DFT results

r2SCAN meta-GGA run on CaAg4Zn (Pmma) finished: volume = 19.6 Å³/atom
r²SCAN+U run on Mn2ZnGeO6 (R3, No. 146) finished: volume = 10.2 Å³/atom
r²SCAN+rVV10 run on CdZnCl4 (C2/m) finished: volume = 22.8 Å³/atom
r2SCAN meta-GGA run on MoVZr (Imma, No. 74) finished: volume = 17.4 Å³/atom
r2SCAN meta-GGA run on C14 Os2Pu finished: volume = 18.0 Å³/atom [experimental value: Os2Pu (Fd-3m): volume = 17.79 Å³/atom (diffraction)]
r2SCAN meta-GGA run on OsY2Ba3O9 (P-3m1, No. 164) finished: volume = 15.4 Å³/atom
r2SCAN meta-GGA run on AlCuZr (P-62m, No. 189) finished: volume = 16.5 Å³/atom
r²SCAN+U+rVV10 run on Co2CdBr6 (C2/m, No. 12) finished: volume = 29.4 Å³/atom
r²SCAN+U run on PaFeAsO5 (C2/c, No. 15) finished: volume = 16.0 Å³/atom
r2SCAN meta-GGA run on AuRhBa3 (P21/m, No. 11) finished: volume = 36.8 Å³/atom
r2SCAN meta-GGA run on Cs3SbBr2F6 (C2/m, No. 12) finished: volume = 33.5 Å³/atom
r2SCAN meta-GGA run on MnNiTe6 (R-3, No. 148) finished: volume = 25.6 Å³/atom
r2SCAN meta-GGA run on IrLi5O6 (C2/m, No. 12) finished: volume = 8.5 Å³/atom
r2SCAN meta-GGA run on ordered SrPd2Ge1.5Si0.5 (P-4m2, No. 115) finished: volume = 19.5 Å³/atom
r²SCAN+U run on SrFeO3 (strontium ferrate(IV)) (C2/m, No. 12) finished: volume = 11.8 Å³/atom
r2SCAN meta-GGA run on La8IrGa2 (C2/m) finished: volume = 30.3 Å³/atom
r2SCAN meta-GGA run on RbBaSiO4H (P21, No. 4) finished: volume = 15.8 Å³/atom
r2SCAN meta-GGA run on ZnPt6Y2B (R-3m, No. 166) finished: volume = 17.5 Å³/atom
r²SCAN+rVV10 run on In2Se3 (indium sesquiselenide) (I41/amd, No. 141) finished: volume = 27.1 Å³/atom [experimental value: In2Se3 (R-3m): volume = 27.85 Å³/atom (diffraction)]
r2SCAN meta-GGA run on CaMgAg2Au4 (R-3m) finished: volume = 18.9 Å³/atom
r2SCAN meta-GGA run on HfGe2 (P6222) finished: volume = 17.6 Å³/atom [experimental value: HfGe2 (Cmcm): volume = 18.03 Å³/atom (diffraction)]
r²SCAN+rVV10 run on AcAsSe (P4/nmm, No. 129) finished: volume = 27.5 Å³/atom
r²SCAN+U+rVV10 run on CsMgCo2Br8 (P-1) finished: volume = 29.7 Å³/atom
r2SCAN meta-GGA run on L12 ZnPt3 (Pm-3m, No. 221) finished: volume = 14.8 Å³/atom [experimental value: volume = 14.75 Å³/atom (diffraction)]
r²SCAN+rVV10 run on UCa2K3Te6 (C2/m, No. 12) finished: volume = 35.8 Å³/atom
r2SCAN meta-GGA run on Zr6P2O (C2/m, No. 12) finished: volume = 17.8 Å³/atom
r²SCAN+rVV10 run on YZrSe3 (C2) finished: volume = 25.6 Å³/atom
r2SCAN meta-GGA run on Zn5Cu (Pmma, No. 51) finished: volume = 13.4 Å³/atom
r2SCAN meta-GGA run on BiSn3Mg6 (Cmc21, No. 36) finished: volume = 26.8 Å³/atom
r²SCAN+rVV10 run on AuK5Br4 (C2/m, No. 12) finished: volume = 35.1 Å³/atom
r2SCAN meta-GGA run on Zr2CO (R-3m, No. 166) finished: volume = 12.7 Å³/atom
r2SCAN meta-GGA run on Al9Co3Si (P63/mmc, No. 194) finished: volume = 13.4 Å³/atom